Calculated properties

At the DFT (PBEsol) level, AgCo3Ni4 (space group P4/mmm, No. 123) shows a magnetic moment per atom of 0.93 μB/atom. At the WC level, CCoSc (space group P4_2/mmc, No. 131) (spins alternating (100) planes) (remark: doubtful) shows a magnetic moment per atom of 0.00 μB/atom. According to BEEF-vdW, CoCu3 (space group P4/nmm) has a magnetic moment per atom of 0.38 μB/atom. At the DFT (r2SCAN) level, Ni5B2 (space group Cmmm) shows a magnetic moment per atom of 0.25 μB/atom. According to DFT (PBEsol), Fe3RhPt2 (space group P3m1) has a magnetic moment per atom of 1.38 μB/atom. According to DFT (LDA), S2Te2VW (space group P-6m2, No. 187) (spins ferromagnetic) has a magnetic moment per atom of 0.06 μB/atom. According to optB86b-vdW, Fe6In2Pb3Sn (space group Imm2, No. 44) (at 6 GPa) (remark: not the ground state) has a magnetic moment per atom of 0.93 μB/atom. At the DFT (PBEsol) level, Au5Fe2Si (space group Pbam, No. 55) (remark: not the ground state) shows a magnetic moment per atom of 0.73 μB/atom. At the hybrid DFT (HSE06) level, CoPt3 (space group I4/mmm, No. 139) shows a magnetic moment per atom of 0.84 μB/atom. In the lab, Co0.25Pt0.75 (Pm-3m) shows a saturation moment per atom of 0.7 μB. At the DFT (PBEsol) level, FeGaPd2 (space group P4/mmm, No. 123) shows a magnetic moment per atom of 0.77 μB/atom. According to DFT (PBEsol), CoPtRhTa (space group Pmmm, No. 47) (+0.5% uniaxial strain along [001]) has a magnetic moment per atom of 0.17 μB/atom. According to hybrid DFT (HSE06), Fe2MnNi (space group Fm-3m) has a magnetic moment per atom of 2.89 μB/atom.